Computed values

Y<sub>3</sub>ScO<sub>6</sub> (space group R3), -0.8% [0001] uniaxial strain
functional: LDA
computed band gap: 4.45 eV

ordered Ta<sub>0.5</sub>Nb<sub>0.5</sub>Co<sub>2</sub>Al (space group P4/mmm)
functional: HSE06
computed band gap: 0.00 eV

Rh<sub>3</sub>Zn (space group Imm2)
functional: v2-sregTM
computed band gap: 0.00 eV

HfSnPtSe<sub>6</sub> (space group R3), 4 GPa
functional: PBEsol
computed band gap: 0.21 eV

CaPbTi<sub>2</sub>O<sub>6</sub> (space group Amm2)
functional: HSE06
computed band gap: 3.64 eV

K<sub>4</sub>NiPdS<sub>4</sub> (space group C2/m)
functional: evGW0@PBEsol
computed band gap: 1.93 eV

PbMg<sub>2</sub>As<sub>2</sub>O<sub>8</sub> (space group R-3)
functional: TASK
computed band gap: 5.25 eV

Lu<sub>2</sub>C<sub>2</sub>N<sub>4</sub>O (space group C2/c), same cell size and shape as La<sub>2</sub>C<sub>2</sub>N<sub>4</sub>O
functional: HSE06
computed band gap: 4.43 eV

In<sub>2</sub>SnS (space group Pmn2<sub>1</sub>)
functional: HSE06
computed band gap: 0.00 eV

InGa4P4Sb (space group R3m), on the lattice of InAl4P4Sb
functional: r2SCAN
computed band gap: 0.17 eV

Fe<sub>2</sub>Pt<sub>3</sub>Pd<sub>2</sub> (space group C2/m), same cell size and shape as Fe<sub>2</sub>Pt<sub>3</sub>Ni<sub>2</sub>
functional: HSE06
computed band gap: 0.00 eV

La4Ti3O12 (space group R-3)
functional: GW (G₀W₀@HSE06)
computed band gap: 4.98 eV
lab value: band gap 3.95 eV (powder, diffuse reflectance onset)

TlLuTe<sub>2</sub> (space group P6<sub>3</sub>/mmc)
functional: BEEF-vdW
computed band gap: 0.64 eV

FeCoPd4 (space group P21/m)
functional: r2SCAN
computed band gap: 0.00 eV

Ga4Al3As7 (space group C2), C2 order with 48% unlike pairs
functional: HSE06@PBE
computed band gap: 1.78 eV

MgHf<sub>4</sub>N<sub>5</sub> (space group I4/m), +0.75% [001] uniaxial strain
functional: r2SCAN
computed band gap: 0.00 eV

CuHg2AlTe4 (space group Pmn21), -3% uniaxial strain along [100], other dimensions held
functional: GW (G₀W₀@HSE06)
computed band gap: 0.93 eV

NaMg2InSe4 (space group C2)
functional: r²SCANh
computed band gap: 2.76 eV

C18H10Cl2N2O4 (space group P21/c), at 6 GPa
functional: SCAN+rVV10
remark: doubtful: so small a gap may close between the k-points
computed band gap: 0.05 eV

Mn<sub>2</sub>PtPdNi<sub>2</sub> (space group P4/mmm), 4 GPa
functional: vdW-DF-cx
computed band gap: 0.00 eV

Li<sub>2</sub>CaAg<sub>2</sub>As<sub>2</sub> (space group R-3m)
functional: WC
computed band gap: 0.00 eV

A15 tungsten, +1% [111] uniaxial strain
functional: AM05
computed band gap: 0.00 eV
lab value: unstrained W (β, Pm-3n): band gap 0 eV (a metal, no gap)

MgAgAlTe<sub>3</sub> (space group Cm)
functional: GW (G₀W₀@r²SCAN)
computed band gap: 1.90 eV

Mn2Fe3Pt2Co (space group Pmm2)
functional: HISS
remark: doubtful: the cell isn't fully relaxed
computed band gap: 0.00 eV

Na<sub>2</sub>ZrTeO<sub>6</sub> (space group R-3)
functional: HSEsol
computed band gap: 4.33 eV

H-type lanthanum disilicate, uniaxially strained by +1.5% along [010], zero transverse strain
functional: HSE06
computed band gap: 6.77 eV

BaAg<sub>2</sub>SiS<sub>3</sub>Se (space group Cmm2)
functional: HISS
computed band gap: 2.31 eV

Be2Zn3S4Te (space group R3m)
functional: HSE06
computed band gap: 2.37 eV

PdAg5 (space group Cmmm)
functional: optB88-vdW
computed band gap: 0.00 eV

YTaN<sub>2</sub>O (space group P4mm)
functional: HSE12
computed band gap: 2.68 eV
lab value: YTaN2O (alloy, Pnma): band gap 2.1 eV (diffuse reflectance)

NbMoWPt<sub>2</sub>Si<sub>6</sub> (space group P1), P1 configuration, 100% heteroatomic pairs
functional: r2SCAN
computed band gap: 0.00 eV

W<sub>3</sub>VS<sub>8</sub> (space group P-6m2), same cell size and shape as W<sub>3</sub>VSe<sub>8</sub>
functional: PBEsol+DMFT
computed band gap: 0.00 eV